DFT results

| formula | space group | case | method | result | expt. |
|---|---|---|---|---|---|
| MgCdTe2 | Amm2 | - | r2SCAN-L | orientationally averaged effective hole mass (harmonic average) 0.538 m₀ | - |
| FeSi2 | Cmce | +3% (100) biaxial strain | DFT (PBEsol) | orientationally averaged effective hole mass (harmonic average) 0.266 m₀; E_strain 30.29 meV atom⁻¹; average of the two in-plane principal stresses (tension taken as positive) 12.58 GPa | unstrained FeSi2 (Cmce): hole mass = 0.9 m_e (multi-band fit to Udono's measured conductivity) |
| Mn5ZnGa4 | P4/mmm | +0.8% (001) biaxial strain | SevenNet-0 (machine-learned potential) | V/N 13.5 Å^3/atom | - |
| C4H12Br4CuN2 | C2/c | at 3 GPa | r2SCAN+D3(BJ) | net magnetic moment μ 0.04 μ_B/atom | - |